Simulation summary

Bi2Se2Te (R3m, #160), 2D form, 1 monolayer | HSE06+D3 | calculated min. direct gap: 1.760 eV; vs experiment: bulk Bi2Se2Te (alloy, R-3m): band gap 0.25 eV (ARPES at 10-80 K)